Simulation summary

| compound | space group | case | theory | remark | result | experiment |
|---|---|---|---|---|---|---|
| MgCdHg2S4 | Pm | - | AM05 | doubtful | mean electronic relative permittivity 7.253; long-wavelength refractive index (mean over directions) 2.693 | - |
| InAl4N5 | I-4 | - | LDA | doubtful | hole mass (harmonic mean over directions) 0.627 m_e | - |
| tetragonal Al$_3$Mn$_4$Si | P4/mmm | under biaxial strain of +2.25% in the (001) plane, other dimensions fixed | PBEsol+SOC | - | net moment 0.78 μB/atom | - |
| trigonal CaSWO$_6$ | P3 | - | r2SCAN | - | bulk modulus 59 GPa | - |
| Na2GeN2 | I4/mmm | - | r2SCAN | - | lowest optical phonon at the zone centre (negative if imaginary) 103.5 cm⁻¹ | - |
| triclinic TaLa$_2$KS$_4$O$_2$ | P$\bar{1}$ | - | MACE-MPA-0 (machine-learned potential) | without LO-TO splitting | top optical phonon 622 cm-1 | - |
| tetragonal NiPdCaP$_2$ | I$\bar{4}$m2 | +3.6% [001] uniaxial strain, lateral dimensions fixed | HSE06 | - | lowest optical phonon at the zone centre (negative if imaginary) 74.73 cm⁻¹ | - |
| Bi4Se2S | R-3m | at 1.5 GPa | r2SCAN+rVV10 | - | density of states within about 0.2 eV of the Fermi level 0.083 states/eV per atom | - |
| rhombohedral AlSc$_2$YN$_4$ | R3m | - | r2SCAN | - | lattice constant a 3.189 Å; lattice constant c 31.05 Å; density 4.770 g/cm³; mean distance to the nearest neighbour 2.226 Å | - |
| orthorhombic ordered Cs$_{0.75}$Rb$_{0.25}$Sr$_{0.5}$Ca$_{0.5}$As | Fmm2 | - | r2SCAN+D3(BJ) | - | hole mass (harmonic mean over directions) 0.985 m_e | - |
| tetragonal In$_4$GeSb$_2$S | I$\bar{4}$2m | - | r2SCAN | - | lowest optical phonon at the zone centre (negative if imaginary) 43.91 cm⁻¹ | - |
| InAlO2 | Pna21 | - | HSE06 | - | energy of formation -2.13 eV/atom | - |
| cubic InCuPdHf | F$\bar{4}$3m | (110) in-plane biaxial strain of +3% | HSE06 | without LO-TO splitting | top optical phonon 164 cm-1 | - |
| tetragonal RuTa$_2$ | P4/mmm | - | optB86b-vdW | - | density of states within about 0.2 eV of the Fermi level 0.850 states/eV per atom | - |
| Ca3Al2GaSi2TaO14 | C2 | - | SevenNet-0 (machine-learned potential) | - | shear modulus (Hill average) 36.66 GPa; Young's modulus (Hill average) 97.82 GPa; highest zone-centre vibration of the computed cell 963.6 cm⁻¹; energy of mixing from Ca3Ga3Si2TaO14 and Ca3Al3Si2TaO14 in the P321 structure 0.100 meV/atom; Poisson's ratio (Hill average) 0.334; longitudinal speed of sound in a polycrystal 6.007 km/s | - |
| rhombohedral gallium(II) sulfide | R$\bar{3}$m | +0.75% [11$\bar{2}$0]/[0001] shear strain | r2SCAN+D3(BJ) | without LO-TO splitting | top optical phonon 367 cm-1 | GaS (3R rhombohedral R-3m): highest zone-centre phonon = 362 cm⁻¹ (film, Raman) |
| orthorhombic Cu$_2$ZrY | Amm2 | - | PET-MAD-S 1.6 (machine-learned potential) | - | bulk modulus 79 GPa | - |
| trigonal Ge$_3$Ga$_3$Sb$_3$SeS$_2$ | P31m | +1% strain applied along the [11$\bar{2}$0] axis | MACE-MPA-0+D3(BJ) (machine-learned potential) | - | energy relative to the unstrained cell 0.297 meV/atom; uniaxial stress, positive in tension 0.359 GPa | - |
| monoclinic ordered Na$_{0.5}$Li$_{0.5}$AuPbTe$_2$ | P2 | - | GLLB-SC | - | calculated smallest direct gap 2.317 eV | - |
| orthorhombic In$_2$CoY | Cmcm | - | WC | - | density of states within about 0.2 eV of the Fermi level 0.813 states/eV per atom | - |
| trigonal CV$_2$ | P$\bar{3}$m1 | +3.6% [0001]/[1$\bar{1}$00] shear strain | HSE06 | - | calculated band gap 0.00 eV | unstrained VC0.5 (alloy, orthorhombic, Pbcn): band gap = 0 eV (a metal, no gap) |
| trigonal ordered In$_{0.125}$Ga$_{0.875}$Se$_{0.75}$S$_{0.25}$ | P3m1 | +2% [11$\bar{2}$0] uniaxial strain, lateral dimensions fixed | HSE06+D3(BJ) | - | calculated band gap 1.55 eV | - |
| Li2ZnGeTe4 | I-42m | - | TASK | doubtful | hole mass (harmonic mean over directions) 0.449 m_e | - |
| Cu2SnSTeSe | P21 | - | PBEsol | - | lowest optical phonon at the zone centre (negative if imaginary) 37.44 cm⁻¹ | - |